Calculated properties

| crystal | symmetry | system | measured | method | remark | result |
|---|---|---|---|---|---|---|
| AlGaAu2Y | P4/nmm | +1.6% biaxial strain in the (001) plane | - | r2SCAN meta-GGA | - | lattice constant a 4.346 Å; lattice constant c 10.44 Å; density 9.762 g/cm³; mean distance to the nearest neighbour 2.671 Å; shortest distance from Y to its first shell of neighbours 3.280 Å; longest distance from Y to its first shell of neighbours 3.438 Å |
| LaIn2BiSe4 | P2/m | -2.4% biaxial strain in the (010) plane | - | DFT (PBEsol) | - | volume 28 Å³ per atom |
| Cd4SnSTe2Se2 | C2/m | - | - | r2SCAN meta-GGA | - | volume 25 Å³ per atom |
| HfAc2N2Se2 | I4/mmm | on the lattice of Ac2HfN2S2 | - | HSE06 hybrid DFT | - | calculated band gap 1.9 eV |
| PtHf2S6 | P-3m1 | - | - | PET-OMat-S+D3(BJ) (machine-learned potential) | - | energy of formation -1.3 eV per atom |
| IrY3 | Cmcm | - | IrY3 (Pnma): band gap 0 eV (metallic, no gap) | TM | - | calculated band gap 0.0 eV |
| ZnAuRhTa | I-4m2 | - | - | PET-OMat-S (machine-learned potential) | - | lowest optical phonon at the zone centre (negative if imaginary) 102.8 cm⁻¹ |
| ordered GeSe0.5Te0.5 | Pmn21 | - | - | rev-vdW-DF2 | doubtful: the gap is so narrow that the bands may be inverted | hole mass (harmonic mean over directions) 0.237 m_e |
| Sn2CdO2I2 | C2/m | - | - | rev-vdW-DF2 | - | volume 25 Å³ per atom |
| ordered BiSe0.2S0.8 | Immm | - | - | DFT-LDA | - | lowest optical phonon at the zone centre (negative if imaginary) -142.4 cm⁻¹ |
| Co5MoTaW | Cm | - | - | r2SCAN meta-GGA | - | energy of formation 0.2 eV per atom |
| MgSr2Cl6 | C2/m | - | - | r2SCAN+D3(BJ) | - | mean distance from the Cl site to its 3 nearest neighbours 2.823 Å |
| Sn2GePb | P-6m2 | +1.6% biaxial strain in the (10-10) plane | - | r2SCAN meta-GGA | - | density of states within about 0.2 eV of the Fermi level 0.152 states/eV per atom; energy relative to the unstrained cell 3.779 meV/atom; mean in-plane stress, positive in tension 1.212 GPa |
| MoNb7 | P4/mmm | -1.5% biaxial strain in the (110) plane | - | r2SCAN meta-GGA | - | strain normal to the (110) plane 2.135 % |
| Mn6S4SeTe | Cm | on the lattice of Cd6S4SeTe | - | BEEF-vdW | - | net moment 2.5 μB per atom |
| Ag4V | C2/m | - | - | BLYP | - | net moment 0.0 μB per atom |
| Sn3Se4 | C2/m | -2% biaxial strain in the (001) plane | - | r2SCAN meta-GGA | - | longest distance from Se to its first shell of neighbours 3.024 Å; strain normal to the (001) plane 2.354 % |
| ordered PbCd2Se1.5Te1.5 | Cm | - | - | HSE06 hybrid DFT | - | lattice constant a 7.536 Å; lattice constant b 13.52 Å; lattice constant c 8.758 Å; density 6.054 g/cm³; mean distance to the nearest neighbour 2.782 Å; β of the conventional cell 114.2 ° |
| SnZrAg2Y2S8 | C2/m | - | - | HSE06 hybrid DFT | - | energy of formation -1.3 eV per atom |
| Cs2SCl4Br2 | I4/mmm | - | - | r2SCAN meta-GGA | - | elastic Debye temperature 149.0 K |
| ScSbSe3 | - | sheet | - | HSE06 hybrid DFT | doubtful | ionization potential 6.6 eV |
| CdNa2GeSe3Te | Cm | - | - | MACE-MPA-0 (machine-learned potential) | without LO-TO splitting | top optical phonon 250 cm⁻¹ |
| CuCa4O5 | I4/m | on the lattice of Ca4AgO5 | - | r2SCAN meta-GGA | - | calculated band gap 0.0 eV |
| antimony(III) oxide (Sb2O3) | P21/m | at 2 GPa | - | r2SCAN+D3(BJ) | doubtful | mean electron mass 1.59 electron masses |
| orthorhombic barium disilicide | Pnma | +2.4% biaxial strain in the (100) plane | unstrained BaSi2 (Pnma): volume 29.03 Å³/atom (diffraction) | r2SCAN meta-GGA | - | volume 30 Å³ per atom |
| CsHgN3O6 | R3 | -1.5% biaxial strain in the (0001) plane | - | r2SCAN meta-GGA | - | volume 15 Å³ per atom |
| vanadium ditelluride (VTe2) | P-6m2 | spins ferromagnetic | - | HSE06 hybrid DFT | - | net moment 0.3 μB per atom |
| Sn2BiScBa2O9 | Cmmm | on the lattice of Ba2ScBiPb2O9 | - | DFT-LDA | - | calculated band gap 1.8 eV |
| SnSi4CGe4 | I-4m2 | +6.75% shear strain between [110] and [001] | - | HSE06 hybrid DFT | - | calculated band gap 0.0 eV |
| C7H6N4Te | P-1 | - | - | optB88-vdW | - | mean electron mass 4.06 electron masses |
| HfFeMnGe2 | I-4m2 | - | - | PET-OMat-S (machine-learned potential) | - | energy of formation -0.3 eV per atom |
| Mg3Sr2BaO6 | C2 | +4.5% shear strain between [100] and [010] | - | rigid-ion Morse (force field) | - | energy relative to the unstrained cell 2.241 meV/atom; shear stress 0.990 GPa |